DFT results

SrCdBiH [P-3m1] was studied in PBEsol, Reuss's bound at 300 K, where its Reuss-averaged bulk modulus at 300 K (PBEsol) equals 32.7 GPa.
SrPd<sub>3</sub>Zn<sub>2</sub> [P6/mmm] was studied in DFT-PBEsol, where its total magnetic moment per atom equals 0.00 Bohr magnetons per atom.
Cs<sub>3</sub>Pb<sub>2</sub>F<sub>7</sub> [C2/c] was studied in DFT (r2SCAN), where its crystallographic density D<sub>x</sub> equals 5.54 g cm⁻³, its E<sub>compound</sub> − E<sub>competing</sub> phases equals 5 meV/atom and its cohesion energy equals 3.88 eV/atom.
ZrSe2S [P21/m] was studied in derived from perturbation theory for the dielectric response (r2SCAN), where its Δn (in-plane) equals 0.366.
Within r2SCAN+rVV10, BaYAgTe<sub>3</sub> [Cmcm] is found to have a calculated electronic band gap of 1.01 eV.
zinc-blende InP [F-43m] (temperature: 300, bands: hse06, carriers: electrons, doping: 19) was studied in phonons at Γ and the response to a field (r2SCAN), where its zero-frequency dielectric constant ε(0) given to AMSET equals 12.7 and its effective PO phonon energy ħω_PO equals 42 meV.
LiSrBi [Pnma] was studied in r2SCAN+rVV10, where its lowest zone-centre optical mode frequency equals 51 cm^-1 and its highest zone-centre vibrational frequency including the LO shift equals 332 cm^-1.
PdPS [P2/c] was studied in r2SCAN+rVV10, where its calculated minimum direct band gap equals 1.35 eV. In experiments on PdPS (Pbcn), the optical gap is 1.38 eV (single crystal, 298 K, optical transmission).
Within r2SCAN+rVV10, Pt<sub>3</sub>HgIn<sub>2</sub> [P6/mmm] is found to have a mean atomic volume of 20.3 Å³ per atom.
tetragonal CrB [I41/amd] was studied in DFT (r2SCAN) (remark: the magnetic order is undecided), where its total magnetic moment per atom equals 0.00 Bohr magnetons per atom.
PbPtF<sub>8</sub> [P1] was studied in DFT (r2SCAN), where its mean atomic volume equals 13.2 Å³ per atom.
TlGaAs<sub>2</sub> [Pmc2<sub>1</sub>] (temperature: 300, doping: 20) was studied in DFT (r2SCAN), where its two-signed thermopower at 300 K equals -43 uV/K.
MgNb2O6 [R3] was studied in hybrid DFT (HSE06), where its calculated minimum direct band gap equals 4.95 eV. As measured, MgNb2O6 (Pbcn) has an optical gap of 4.2 eV (single crystal, 15 K, optical absorption edge).
Ba<sub>2</sub>UO<sub>2</sub>I<sub>2</sub>F<sub>4</sub> [I4/mmm] was studied in an independent-particle absorption spectrum (r2SCAN, shifted to HSE06's gap) (remark: by direct transitions alone, 0.09 eV above the indirect gap), where its photon energy at which the absorption coefficient reaches 1 μm⁻¹ equals 3.16 eV.
Li2IrPd [P-6m2] was studied in DFT-PBEsol, where its ρ<sub>ph</sub>(300 K) along the highest-conductivity axis, with SOC equals 5.49 uOhm cm, its electrical resistivity due to phonon scattering at 77 K in the Ziman approximation, with spin-orbit interaction equals 1.37 uOhm cm, its temperature coefficient of the phonon-limited resistivity at 300 K with spin-orbit coupling equals 0.36 % per K, its τ<sub>Drude</sub> (300 K, SOC) equals 18.8 fs, its PBEsol plasma energy including spin-orbit coupling equals 5.68 eV and its 300 K resistivity of 8-nm-wide square nanowires calculated with spin-orbit interaction equals 11.5 uOhm cm.
Within DFT (r2SCAN), ZrNb<sub>2</sub>B<sub>2</sub> [P4/mbm] is found to have a crystallographic density D<sub>x</sub> of 7.43 g cm⁻³, a cohesion energy of 6.76 eV/atom and a DOS at the Fermi level of 0.51 per eV per atom.